Computed values

Compound & Space group & System & observed & Theory & Remark & Result \\
\hline
In$_{3}$AlO$_{4}$F$_{4}$ & P3m1 & - & - & HISS+SOC & - & hole mass (harmonic mean over directions) 3.646 m_e; highest zone-centre vibration of the computed cell 707.2 cm⁻¹ \\
ZnPtV$_{6}$ & Pm$\bar{3}$ & - & - & r2SCAN+D3(BJ) & - & volume 13.2 Å³ per atom \\
Ba$_{4}$C$_{3}$F & Pm$\bar{3}$m & - & - & HSE06 & - & density of states within about 0.2 eV of the Fermi level 1.219 states/eV per atom \\
ZrSe & P4/nmm & fixed ZrS cell & - & r2SCAN-L & - & calculated band gap 0.00 eV \\
AlSiCN & P3m1 & +3% biaxial strain parallel to (11$\bar{2}$0) & - & LDA & - & volume 10.6 Å³ per atom \\
SnAuSr & P4/nmm & - & - & PBEsol & - & bulk modulus 46 GPa \\
Ti2Sn3C5 & R3m & - & - & PBEsol & doubtful & lattice thermal conductivity along the c axis at 300 K 19.48 W/(m K) \\
Ga$_{4}$InP$_{4}$Sb & Cm & - & - & PBEsol & - & highest zone-centre vibration of the computed cell 367.2 cm⁻¹; energy of mixing from In5P4Sb and Ga5P4Sb in the Cm structure 6.543 meV/atom \\
AlGaY$_{3}$Sb$_{5}$ & R3m & - & - & AM05 & - & calculated band gap 0.27 eV \\
Zn$_{3}$CdSe$_{2}$STe & Cm & - & - & PBEsol & - & bulk modulus 57 GPa \\
Zn2Al & P-3m1 & - & - & LDA & - & energy of formation 0.01 eV per atom \\
Zr$_{2}$N & I4$_{1}$/amd & +4.5% biaxial strain parallel to (001) & - & mBEEF & - & calculated band gap 0.00 eV \\
zinc-blende BAs & - & at p = 3 GPa & BAs (F-43m) at ambient pressure: refractive index = 3.29 (at 657 nm, Fabry-Perot interference) & r2SCAN & - & mean electronic relative permittivity 9.245; long-wavelength refractive index (mean over directions) 3.041; birefringence (extraordinary less ordinary index) 0.000 \\
HgCdZn$_{2}$Se$_{4}$ & I$\bar{4}$2m & - & - & HSE06 & - & calculated band gap 1.34 eV \\
Y2SeS2 & C2/c & - & - & vdW-DF3-opt1 & - & energy of formation -2.16 eV per atom \\
RbNiPF6 & P3 & - & - & PBEsol0 & - & largest spin moment on one atom 1.706 μB \\
K$_{2}$RbCsBr$_{4}$ & P2/m & - & - & DSH & - & calculated band gap 7.61 eV \\
InGa4Sb5 & Imm2 & - & - & r2SCAN & - & volume 30.0 Å³ per atom \\
Zn$_{6}$CdPbSe$_{8}$ & P$\bar{4}$2m & - & - & PET-OMat-S (machine-learned potential) & - & energy of formation -0.61 eV per atom \\
Sc$_{3}$Na$_{2}$RbTe$_{6}$ & Cm & - & - & HSE12 & - & transverse speed of sound in a polycrystal 1.913 km/s; elastic Debye temperature 201.6 K \\
L12 SnPt$_{3}$ & - & +0.5% biaxial strain parallel to (111) & - & HSE06 & without LO-TO splitting & top optical phonon 173 cm⁻¹ \\
BaSi2 & P4332 & +1% biaxial strain in the (111) plane & unstrained BaSi2 (P-3m1): volume = 25.20 Å³/atom (diffraction) & MACE-MPA-0 (machine-learned potential) & - & volume 25.7 Å³ per atom \\
LiCd2GaTe4 & I-42m & at 1.5 GPa & - & PBEsol & without LO-TO splitting & top optical phonon 343 cm⁻¹ \\
Sc$_{2}$S$_{2}$Te & Immm & - & - & LMBJ & - & mean electron mass 0.96 electron masses \\
spinel In$_{2}$CdO$_{4}$ & Fd$\bar{3}$m & - & volume = 13.75 Å³/atom (diffraction) & r2SCAN & - & volume 13.9 Å³ per atom \\
BaAuNaSe$_{2}$ & P2/c & - & - & DSH+SOC & - & calculated band gap 3.38 eV \\
AlB3P2As2 & P3m1 & -1% biaxial strain in the (0001) plane & - & HSE06 & - & lowest optical phonon at the zone centre (negative if imaginary) 70.77 cm⁻¹ \\
CuPdAs & F-43m & - & - & HSE06 & - & energy of formation -0.20 eV per atom \\
TiSc$_{4}$O$_{8}$ & C2/m & +0.75% biaxial strain parallel to (010) & - & r2SCAN & - & lattice constant a 12.05 Å; lattice constant b 3.097 Å; lattice constant c 10.20 Å; density 3.692 g/cm³; mean distance to the nearest neighbour 2.002 Å; shortest distance from O to its first shell of neighbours 1.986 Å \\
MgLa2YN & P4/mmm & on the lattice of MgLa2InN & - & PBEsol & - & mean distance to the nearest neighbour 2.592 Å; mean distance from the Y site to its 12 nearest neighbours 3.459 Å \\
Al$_{4}$GaN$_{5}$ & I4/m & at p = 4 GPa & - & r2SCAN & without LO-TO splitting & top optical phonon 732 cm⁻¹ \\
Al$_{2}$WMo$_{3}$Ti$_{6}$ & I4mm & - & - & BEEF-vdW & - & volume 16.2 Å³ per atom \\